According to GGA-PBE, Be1 Se1 Te1 Zn1 (P3m1) has a hole effective mass (harmonic mean over directions) of 0.326 m0, a modulus of rigidity (Hill average) of 32.51 GPa, a VRH Young's modulus of 81.73 GPa, an elastic constant C11 of 101.3 GPa and an elastic constant C12 of 35.94 GPa.
At the revPBE level, MgSnN2 (P3m1) (remark: doubtful) shows a modulus of rigidity (Hill average) of 52.54 GPa, a VRH Young's modulus of 134.8 GPa, an elastic constant C11 of 185.8 GPa, an elastic constant C12 of 79.28 GPa, an elastic constant C13 of 55.30 GPa and an elastic constant C33 of 182.3 GPa.
At the revTPSS level, As2 B1 Ga1 (R3m) (lattice parameters set to GaBP2 values) shows a calculated energy band gap of 0.00 eV.
At the BLYP level, Ru3 Si3 V1 Zr2 (Amm2) (-1% (001) biaxial strain) shows a magnetic moment of 0.11 μ_B/atom.
At the LDA level, Sb2 Se2 Te1 (R3m) shows a formation energy of -0.24 eV/atom.
At the GGA-PBE level, Be1 Cd3 Se3 Te1 (P3m1) shows a hole effective mass (harmonic mean over directions) of 0.253 m0.
At the MACE-MPA-0 (machine-learned potential) level, Al1 B1 In2 O6 Zr1 (R3m) (remark: without LO-TO splitting) shows a top zone-centre optical mode of 1116 cm^-1.
At the PET-OMat-S (machine-learned potential) level, C1 Rb2 S1 V1 (P-6m2) shows a formation energy of 0.31 eV/atom.
At the GGA-PBE level, C4 Hf2 Nb1 Ta1 (Imm2) shows a DOS near E_F (about ±0.4 eV) of 0.277 states/eV per atom.
At the SCAN level, La1 Li1 O2 (P4/mmm) shows a calculated smallest direct gap of 1.401 eV.
According to GGA-PBE, Ga1 Si1 (I-4m2) has a V/N of 17.2 Å^3/atom.
At the revPBE+D3(BJ) level, CuPt-ordered Ga2AsSb (R3m) (remark: doubtful) shows a DOS near E_F (about ±0.2 eV) of 0.020 states/eV per atom.
According to GGA-PBEsol, lisitsynite (KBSi2O6) (under uniaxial strain of -1.5% in the [001] direction) has a calculated energy band gap of 5.43 eV.
According to r2SCAN+D3(BJ), rhombohedral perovskite CsGeBr3 (sheared by +2.25% between the [0001] and [11-20] axes) has a hole effective mass (harmonic mean over directions) of 0.064 m0.
At the GGA-PBE level, S1 Te2 Zn3 (Cm) (-3% (010) biaxial strain) shows a V/N of 25.0 Å^3/atom.
According to GGA-PBE, As1 Ca2 K2 Sb1 (P4mm) has a formation energy of -0.82 eV/atom.
According to PET-MAD-S 1.6 (machine-learned potential), ordered W0.5Mo0.5N (P-6m2) has a V/N of 10.1 Å^3/atom.
At the vdW-DF-cx level, LiIrF6 (R-3) shows a V/N of 12.6 Å^3/atom. In experiments on LiIrF6 (R-3), the volume is 12.60 Å³/atom (diffraction).
At the PBEsol+D3 level, ordered In0.375Al0.625 (P2/m) (remark: doubtful: the cells may differ in a second way, such as a distortion that only some of them made, so their differences needn't come from the stated change) shows a DOS near E_F (about ±0.2 eV) of 0.396 states/eV per atom.
According to PET-OMat-S (machine-learned potential), cubic CaRuO3 (Pm-3m) has a modulus of rigidity (Hill average) of 47.74 GPa, a VRH Young's modulus of 130.4 GPa, an elastic constant C11 of 251.2 GPa, an elastic constant C12 of 118.2 GPa and an elastic constant C44 of 38.15 GPa.
According to LDA, Y2Se3 (Pnma) (remark: doubtful: the gap is so narrow that the bands may be inverted) has a hole effective mass (harmonic mean over directions) of 0.450 m0.
According to GGA-PBEsol, xenotime YPO4 (I41/amd) (lattice parameters set to LuPO4 values) has a minimum optical phonon frequency ω_min at the Γ point (imaginary modes negative) of 85.32 cm^-1, a direction-averaged optical dielectric constant of 3.370, a long-wavelength index of refraction (isotropic average) of 1.836 and a birefringence Δn (n_e − n_o) of 0.102. In the lab, unstrained YPO4 (I41/amd) shows a refractive index of 1.72. In the lab, unstrained YPO4 (xenotime, I41/amd) shows a size of the birefringence of 0.095 (at 589 nm).
According to GGA-PBE, ordered SnS0.5Se0.5 (Pmm2) has a V/N of 26.8 Å^3/atom.
At the MS2 level, Al2 Ru1 (Pmmn) shows a DOS near E_F (about ±0.4 eV) of 0.404 states/eV per atom.
At the r²SCAN level, Ge2 Ni2 Pd1 Ru1 Si2 (Pm) (under an applied pressure of 20 GPa) shows a DOS near E_F (about ±0.4 eV) of 0.213 states/eV per atom.
At the GGA-PBEsol level, Fe2 La1 Lu1 O6 (R32) shows a formation energy of -2.40 eV/atom.
According to PBE+D3, Ga3AlO6 (Cm) (-0.75% uniaxial strain along [001]) has a calculated energy band gap of 2.39 eV. Experiment gives Al0.5Ga1.5O3 (alloy, monoclinic beta, C2/m) a band gap of 5.15 eV (film, XPS energy loss onset).
At the revPBE level, Ir2 Nb1 O8 Ti1 (Cmmm) (under an applied pressure of 4 GPa) shows a DOS near E_F (about ±0.4 eV) of 0.337 states/eV per atom.
At the LDA level, Mg2 N2 Sr1 (P4mm) shows a calculated energy band gap of 1.17 eV.
According to r2SCAN+rVV10, Ga3P2As (P3m1) has a bulk modulus B of 85 GPa.
According to GGA-PBEsol, Pb2ZrTiO6 (Pmm2) (+1% biaxial strain in the (001) plane, other dimensions held) has a minimum optical phonon frequency ω_min at the Γ point (imaginary modes negative) of -48.68 cm^-1.
At the r²SCAN level, CaCu5-type LaCo5 shows a V/N of 14.6 Å^3/atom. In experiments on it, the volume is 14.96 Å³/atom (diffraction).